PBE gives lead zirconium tin oxide (Pb$_2$ZrSnO$_6$) [P4/mmm, no. 123] a volume per atom of 14.4 Å³ per atom.
r²SCAN gives indium gallium aluminum nitride (In$_2$GaAlN$_4$) [Pm, no. 6] (+1% [010] uniaxial strain) a volume per atom of 13.3 Å³ per atom.
PBEsol gives zirconium tin oxide (ZrSnO$_4$) [C2, no. 5] (+0.5% equibiaxial strain in (001)) a volume per atom of 25.4 Å³ per atom.
r2SCAN+D3(BJ)-ATM predicts that ZrNbCN [P4/mmm, no. 123] (P4/mmm-ordered, unlike-pair fraction 33%) has a volume per atom of 11.7 Å³ per atom.
PBE gives gold gallium telluride (AuGaTe$_2$) [P4/nmm, no. 129] a volume per atom of 24.9 Å³ per atom.
PBE predicts that Zn$_2$TiSiO$_6$ [P4/mmm, no. 123] has a volume per atom of 10.1 Å³ per atom.
rVV10 predicts that Ge$_5$C$_7$ [P3m1, no. 156] (-1% equibiaxial strain in (0001)) has a volume per atom of 11.7 Å³ per atom.
rev-vdW-DF2 predicts that Mo$_2$STe$_3$ [P3m1, no. 156] has a volume per atom of 23.2 Å³ per atom.
PBE predicts that ZrSiO$_4$ [Cmmm, no. 65] (at p = 12 GPa) has a volume per atom of 10.1 Å³ per atom. As measured, ZrSiO4 (I41/amd) at ambient pressure has a volume of 10.94 Å³/atom (diffraction).
PBEsol predicts that the Fe-Pt-Mn compound FePt$_2$Mn [Pmmm, no. 47] has a volume per atom of 13.6 Å³ per atom.
PET-MAD-S 1.6 (machine-learned potential) gives In3AlSb3As [R3m] a volume per atom of 31.7 Å³ per atom.
PBE predicts that wurtzite InSb (+3.6% [11-20] uniaxial strain) has a volume per atom of 37.1 Å³ per atom. When unstrained InSb (F-43m) is measured, the volume is 33.98 Å³/atom (diffraction).